DFT results

We ran DFT (r2SCAN) on cubic Cs2CuSbCl6 and found that its enthalpy of formation is -1.5 eV per atom.
When monoclinic Zr2CoGe (P21/m, monoclinic) is calculated with PET-OMat-S (machine-learned potential), the enthalpy of formation is -0.6 eV per atom.
When rhombohedral Li4Co3IrTe8 (R-3m, rhombohedral) is calculated with SevenNet-l3i5 (machine-learned potential), the enthalpy of formation is -0.3 eV per atom.
When triclinic C36H30O6 (P-1, triclinic) is calculated with r²SCAN+D3(BJ) (remark: doubtful: the cell isn't fully relaxed), the enthalpy of formation is -0.1 eV per atom.
We ran rMS-RPBEl on tetragonal Pu3Ga (P4mm, tetragonal) (remark: doubtful: it includes the strain energy of another functional's geometry) and found that its enthalpy of formation is -0.5 eV per atom. In the lab, Pu3Ga (Pm-3m) shows a formation enthalpy of -158.2 kJ/mol (solution calorimetry).
When Ga7P5As2 (I-4m2) is calculated with DFT-PBEsol, the enthalpy of formation is -0.4 eV per atom.
When orthorhombic TiRuSb2O8 (Amm2, orthorhombic) is calculated with SevenNet-0 (machine-learned potential), the enthalpy of formation is -1.5 eV per atom.
We ran hybrid DFT (HSE06) on Mg3Hg2S4Te (Imm2) and found that its enthalpy of formation is -0.9 eV per atom.